DFT results

Crystal  Symmetry  Case  experiment  Theory  Remark  Result
zinc blende AlP  -  +3% uniaxial strain along [001]  unstrained AlP (F-43m): zone-centre TO phonon = 13.2 THz  PBE  without LO-TO splitting  highest zone-center phonon 423 cm-1
orthorhombic CoCu2S4Sn  Fmm2  -  CoCu2S4Sn (tetragonal, I-42m): density = 4.56 g/cm³ (calculated from lattice parameters, X-ray)  PBEsol  -  lattice constant a 7.535 Å; lattice constant b 7.567 Å; lattice constant c 10.49 Å; density 4.807 g/cm³; mean distance to the nearest neighbour 2.254 Å
hexagonal NiPt  P-6m2  +3.6% uniaxial strain along [0001], other dimensions held  unstrained Ni0.5Pt0.5 (alloy, Fm-3m): saturation moment per atom = 0.22 μB (average moment per atom)  vdW-DF-C09  -  magnetic moment 0.52 μB/atom
tetragonal CoMn  P4/mmm  -2% biaxial strain in the (110) plane  -  PBEsol  -  density of states at the Fermi level 1.072 states/eV per atom; mean Fermi velocity 3.654 10⁵ m/s; spin polarisation near the Fermi level 35.72 %; largest spin moment on one atom 0.831 μB; energy relative to the unstrained cell 12.27 meV/atom; mean in-plane stress, positive in tension -10.03 GPa
tetragonal Ba2FeMoO6  I4/mmm  -  Ba2FeMoO6 (Fm-3m): net moment = 0.39 μB/atom (give or take 0.1, with Fe on 1.5% of the Mo sites, at 5 K, by SQUID magnetometry, on a polycrystal)  PBEsol  -  magnetic moment 0.40 μB/atom
GeSSe  -  2D slab, -3% biaxial strain in its plane  -  LDA  doubtful  energy relative to the unstrained cell 16.43 meV/atom
rhombohedral BrClK2  R-3m  -2% biaxial strain in the (0001) plane  -  vdW-DF2  -  calculated smallest direct gap 4.237 eV
monoclinic C2Hf3N4Nb3  Cm  -  -  PET-OMat-S (machine-learned potential)  without LO-TO splitting  highest zone-center phonon 627 cm-1
orthorhombic LaSnZn  Ima2  -1.6% uniaxial strain along [010]  -  PBEsol  -  density of states within about 0.2 eV of the Fermi level 0.649 states/eV per atom
Mo3Al5  P4/mmm  -  -  EAM (force field)  -  lowest optical phonon at the zone centre (negative if imaginary) 74.62 cm⁻¹
hexagonal N2TiZr  P-6m2  +0.75% biaxial strain in the (0001) plane  -  PET-OMAD-S (machine-learned potential)  -  volume 10.6 Å³/atom
wurtzite CSi  -  started as wurtzite  -  r²SCAN  doubtful: it includes the strain energy of another functional's geometry  energy relative to the R3m structure 3.99 meV/atom
YPt2InP  P4/nmm  -  -  LDA+SOC  -  calculated band gap 0.00 eV
monoclinic MoN7W6  Cm  -0.5% uniaxial strain along [010]  -  PBE  -  density of states within about 0.4 eV of the Fermi level 0.527 states/eV per atom; energy relative to the unstrained cell 0.409 meV/atom; uniaxial stress, positive in tension -2.619 GPa
hexagonal N4Nb2TaZr  P-6m2  -  -  r²SCAN  -  density of states within about 0.2 eV of the Fermi level 0.226 states/eV per atom
SiGe2Sb4  P21/m  -  -  PET-MAD-S 1.6 (machine-learned potential)  -  formation energy 0.35 eV/atom
hexagonal Al5Cr  P6_322  +1.5% biaxial strain in the (0001) plane  -  MACE-MPA-0 (machine-learned potential)  -  volume 15.0 Å³/atom
tetragonal PbSe2Sn3Te2  I4/mmm  +3% biaxial strain in the (001) plane  -  LDA  -  volume 30.0 Å³/atom
tetragonal Br2CsH2Rb3  I4/mmm  -  -  PBE  -  calculated band gap 2.78 eV
AsFe2I  -  2D slab, -0.5% uniaxial strain in its plane, at right angles to a shortest lattice vector  -  HSE06  -  magnetic moment 1.64 μB/atom
rhombohedral AlCuF4  R-3m  -  -  SevenNet-0 (machine-learned potential)  -  formation energy -2.32 eV/atom
rhombohedral As3Ga4P  R3m  -4.5% uniaxial strain along [0001]  -  GFN1-xTB (tight binding)  -  volume 23.0 Å³/atom
MoOS  F-43m  +3.6% shear strain between [001] and [110]  -  PBE0@PBE  -  largest spin moment on one atom 1.699 μB
rutile-type F2Mg  -  -2% biaxial strain in the (001) plane  -  PBE  -  strain normal to the (001) plane 1.321 %